First-principles data

## Sc2SbTe in R-3m
PBEsol results
direction-averaged ρλ: 16.10 10⁻¹⁶ Ω m²
in-plane ρλ product: 15.61 10⁻¹⁶ Ω m²
c-axis resistivity scaling figure of merit (ρ0λ): 17.16 10⁻¹⁶ Ω m²
Poisson's ratio (Voigt–Reuss–Hill average): 0.266
aggregate compressional wave velocity VP: 4.593 km/s
polycrystalline shear wave velocity: 2.592 km/s

## Sn3TeSe8 in R-3m
r2SCAN+D3(BJ) results
cell parameter a: 7.702 Å
lattice parameter c: 18.88 Å
calculated density: 5.729 g/cm³
average nearest-neighbour interatomic distance: 2.723 Å
minimum distance from Sn to its nearest neighbors: 2.715 Å
longest Sn–neighbour distance in the first coordination sphere: 2.718 Å

## In2C3N6 in C2/m, uniaxially strained by -1.5% along [100]
HSE06 results
lowest optical phonon frequency at Γ (imaginary shown as negative): 77.12 cm^-1

## ordered NbMo0.5W0.5 in Ama2
HSE06 results
average DOS within approximately ±0.4 eV of the Fermi level: 0.781 states/eV per atom
maximum phonon frequency at Γ (simulation cell): 258.3 cm^-1
ΔH_mix relative to Nb3W (Pm-3n) and Mo3W (Pm-3n): -29.20 meV per atom

## In4HgSb4S in R3m
r²SCAN results
formation energy from the elements: -0.2 eV/atom

## ordered AlAs0.8Sb0.2 in I-4
PBEsol results
εs: 12

## ZnS in P3m1, -1% (10-10) biaxial strain
HSE06 results
calculated electronic band gap: 3.4 eV
experimental value: unstrained ZnS (sphalerite, F-43m): band gap 3.54 eV (298 K)

## CsSbI6 in R-3m
rSCAN results
remark: doubtful: it includes the strain energy of another functional's geometry
formation energy from the elements: -0.7 eV/atom

## half-Heusler CoTiAs in F-43m
PBEsol results
remark: without LO-TO splitting
top zone-centre optical mode: 294 cm^-1

## Nb3Ta2TiN6 in P3m1
r²SCAN results
phonon-limited basal-plane resistivity at 300 K: 38.63 μΩ-cm
ρc (phonon-limited, 300 K): 200.6 μΩ-cm
λe-ph: 0.396
average distance an electron travels between collisions at 300 K: 11.51 nm

## PtLaAs in I4_1md
HSE06 results
compression modulus: 115 GPa

## CaZnSn in P63mc, at 0.5 GPa
MS2 results
volume per atom: 23 Å³ per atom
experimental value: CaZnSn (P63mc) at ambient pressure: volume 23.86 Å³/atom (diffraction)